According to r2SCAN, SiO2 [Ama2] has an average electron effective mass of 0.56 m_e. In experiments on SiO2 (amorphous), the electron mass is 0.5 m_e (film, tunnelling effective mass, thermally grown thin oxide, Fowler-Nordheim tunnelling).
At the PBEsol level, Sr2IrCoSi2 [P-4m2] shows an elastic modulus C33 of 29.19 GPa, an elastic modulus C44 of 25.15 GPa, a Poisson's ratio (Voigt–Reuss–Hill average) of 0.180, a polycrystalline longitudinal sound velocity of 3.780 km s⁻¹, a speed of sound (shear waves, polycrystal) of 2.362 km s⁻¹ and a ΘD (elastic) of 273.4 K.
According to HSE06, AlBNAs [P3m1, No. 156] has an electronic DOS in a window of about ±0.4 eV centered on the Fermi energy of 0.127 states/eV per atom.
According to rVV10, C18H10I2N2 [P21/c] has a softest optical mode frequency at q = 0 (negative if unstable) of 22.51 cm-1.
According to HSE06, Ca2Zn2GeSn [P-6m2, No. 187] has an elastic modulus C33 of 55.54 GPa, an elastic modulus C44 of 33.36 GPa, a Poisson's ratio (Voigt–Reuss–Hill average) of 0.187, a polycrystalline longitudinal sound velocity of 4.583 km s⁻¹, a speed of sound (shear waves, polycrystal) of 2.844 km s⁻¹ and a ΘD (elastic) of 324.4 K.
At the r2SCAN level, Sr3IrC3P2N [Pm, No. 6] shows a formation enthalpy of -0.52 eV/atom.
At the PET-OMat-S (machine-learned potential) level, Ni4CuSn2Sb [I4/mmm, No. 139] shows a formation enthalpy of 0.20 eV/atom.
At the TM level, PtCu5Al4 [P3m1, No. 156] (-3.6% biaxial strain in the (0001) plane, other dimensions held) shows an electronic DOS in a window of about ±0.2 eV centered on the Fermi energy of 0.293 states/eV per atom.
According to r2SCAN, TiF3 [Pm-3m, No. 221] has a total magnetic moment per atom of 0.25 μ_B/atom.
At the MS-PBEl level, AgBiSb2Te4 [Pmmm] (remark: doubtful: it includes the strain energy of another functional's geometry) shows an energy relative to the I4/mmm ordering of -1.103 meV/atom.
At the rVV10 level, CsCl-type CoSi [Pm-3m, No. 221] (spins alternating (111) planes) shows a cell volume per atom of 10.8 Å³/atom.
According to SevenNet-l3i5 (machine-learned potential), BaNi2Ga5 [Immm, No. 71] has a formation enthalpy of -0.44 eV/atom.
According to vdW-DF-cx, MnAu2Ag6 [P-1, No. 2] has a total magnetic moment per atom of 0.47 μ_B/atom.
At the HSE06 level, MnCuCoAl [F-43m, No. 216] shows a formation enthalpy of -0.34 eV/atom.
At the SCAN0 level, AlGaS2Te [Pmm2] (+1.5% shear strain between [100] and [001]) shows a theoretical band gap of 4.08 eV.
At the HSE06+D3 level, HP1-SiS2 [P21/c, No. 14] (-1.2% uniaxial strain along [001]) shows a first-shell Si bond distance (max.) of 2.131 Å and an average lateral strain of 0.326 %.
At the PBEsol level, Hf2TiNi4Ge4 [Immm, No. 71] (-0.8% uniaxial strain along [010]) shows a cell volume per atom of 14.1 Å³/atom.
According to TPSSh, Ca5Bi2O2 [P4/mmm, No. 123] has a cell volume per atom of 24.3 Å³/atom.
According to PBEsol, Cs2La2TeSe3 [P3m1, No. 156] has a directionally averaged hole effective mass (harmonic mean) of 0.704 m_e, a Hill shear modulus of 17.37 GPa, a Young's modulus E in the Hill approximation of 44.16 GPa, an elastic modulus C11 of 54.59 GPa and an elastic modulus C12 of 21.63 GPa.
According to PBEsol, Cs2ZnSnTeSe3 [Cm, No. 8] has a cell volume per atom of 32.6 Å³/atom.
According to PBEsol, Nb2MoO6 [P-31m, No. 162] has a formation enthalpy of -2.33 eV/atom.
At the PET-OMat-S (machine-learned potential) level, Ti6Co5Ir [Immm, No. 71] (-2% uniaxial strain along [010]) shows a strain energy per atom of 2.565 meV/atom and a uniaxial tensile stress (negative in compression) of -2.950 GPa.
According to PBEsol, hexagonal WC [P-6m2] has a cell volume per atom of 10.3 Å³/atom. As measured, it has a volume of 10.38 Å³/atom (300 K, diffraction).
At the SCAN level, HgMgSeTe [Pmn21, No. 31] shows an average electron effective mass of 0.10 m_e.
At the MS-PBEl level, HfZnGa2 [P4/mmm, No. 123] shows a formation enthalpy of -0.44 eV/atom.
According to PBEsol+DMFT, ZrV2N [Cmmm, No. 65] (at 15 GPa) has a theoretical band gap of 0.00 eV.
According to r2SCAN+D3(BJ), GeSeTe [Immm, No. 71] (at 3 GPa) has a lattice parameter a of 3.679 Å, a unit cell dimension b of 7.478 Å, a unit cell dimension c of 12.05 Å, a mass per unit volume of 5.593 g/cm^3, an average nearest-neighbor distance of 2.455 Å and a shortest Te nearest-neighbour distance of 2.578 Å. Experiment gives GeSeTe (β) at ambient pressure a density of 5.2 g/cm³ (phase obtained by shock compression).
According to DD-PBE0, SrCaMgPAs [Cmc21, No. 36] (+3.6% biaxial strain in the (100) plane) has a theoretical minimum vertical band gap of 1.755 eV.
According to PBEsol, LuFeSi [P4/nmm] (remark: without LO-TO splitting) has a highest optical phonon frequency at Γ of 398 cm-1.
According to LDA, CS2 [Cmce, No. 64] (at 1 GPa) has a directionally averaged hole effective mass (harmonic mean) of 0.812 m_e.
At the r2SCAN level, S [P3221, No. 154] shows a cell volume per atom of 27.6 Å³/atom. Experiment gives S (Fddd) a volume of 25.78 Å³/atom (diffraction).
At the SevenNet-l3i5 (machine-learned potential) level, Fe2Si [P-3m1, No. 164] (-1.6% uniaxial strain along [0001]) shows a strain energy per atom of 2.875 meV/atom and a uniaxial tensile stress (negative in compression) of -5.501 GPa.